Simulation summary

Crystal & Space group & System & Method & Remark & Result & experiment \\
\hline
HfSSe & P2₁/m & nanosheet, 1 layer & PBE+D3(BJ) & - & mean distance to the nearest neighbour 2.576 Å; height between the outermost atoms 3.229 Å; lattice constant a 3.673 Å; lattice constant b 6.343 Å & - \\
rhodium platinum oxide (RhPtO₄) & Cmmm & (010) surface plane, 9.6 Å film & SevenNet-0 (machine-learned potential) & - & surface energy 0.78 J/m² & - \\
MoW₂S₃Se₃ & Cm & nanosheet, 1 layer & GLLB-SC & - & computed band gap 2.33 eV & - \\
ordered Sb₂S₁.₅Se₁.₅ & Pmc2₁ & - & PBE+D3(BJ) & - & lattice constant a 3.915 Å; lattice constant b 11.12 Å; lattice constant c 11.33 Å; density 5.524 g/cm³; mean distance to the nearest neighbour 2.622 Å; mean spacing of the layers 5.665 Å & - \\
ordered TiSi₀.₈₇₅Ge₀.₁₂₅ & C2/m & - & DFT-PBEsol & - & density of states within about 0.4 eV of the Fermi level 0.611 states/eV per atom & - \\
4H-Ge(0001) & - & 6.7 Å film, hydrogen-capped & revPBE & doubtful: it includes the strain energy of another functional's geometry & surface energy relative to the bulk and H2 molecules 0.248 J/m² & - \\
rock-salt HfN(001) & - & 18.2 Å film & r2SCAN+D3(BJ)-ATM & - & surface energy 1.85 J/m² & - \\
ordered Sc₀.₇₅Al₀.₂₅N & P4̄3m & neutral N vacancy, 32-atom cell & DFT-PBEsol & - & computed widest gap near the Fermi level 0.842 eV; computed gap between filled and empty levels 0.000 eV & - \\
L12 AuPd₃ & - & - & DFT-PBEsol & - & shear modulus (Hill average) 52.82 GPa; Young's modulus (Hill average) 145.5 GPa; Poisson's ratio (Hill average) 0.378; longitudinal speed of sound in a polycrystal 4.350 km/s; transverse speed of sound in a polycrystal 1.929 km/s; elastic Debye temperature 262.3 K & - \\
β-InSe & P6₃/mmc & - & PBE+D3(BJ) & - & formation energy -0.48 eV per atom & InSe (R3m): formation enthalpy -118 kJ/mol (at 298 K) \\
CoAuGeSi & Pmn21 & - & DFT-PBEsol & - & lattice constant a 3.570 Å; lattice constant b 5.483 Å; lattice constant c 5.980 Å; density 10.12 g/cm³; mean distance to the nearest neighbour 2.372 Å; shortest distance between two atoms 2.365 Å & - \\
indium gallium aluminum oxide (InGa₂AlO₆) & R3 & neutral In vacancy, 40-atom cell & HSEsol & - & computed widest gap near the Fermi level 3.228 eV; computed gap between filled and empty levels 0.732 eV; net spin moment of the cell 3 μB; largest spin moment on one atom 0.587 μB & - \\
Fe₂CoPd intermetallic & P4/mmm & (110) surface plane, 5.8 Å film & DFT-PBE & - & work function 4.70 eV & - \\
FeWCoNi intermetallic & Cmme & - & DFT (LDA) & - & net magnetic moment 0.41 μB per atom & - \\
indium gallium selenide (InGa₂Se₃) & Cm & nanosheet, 1 layer & DFT (LDA) & doubtful: it includes the strain energy of another functional's geometry & formation energy -0.48 eV per atom & - \\
molybdenum cobalt silicide (MoCoSi) & Pnma & - & PET-OMat-S (machine-learned potential) & - & volume 12.6 Å³ per atom & - \\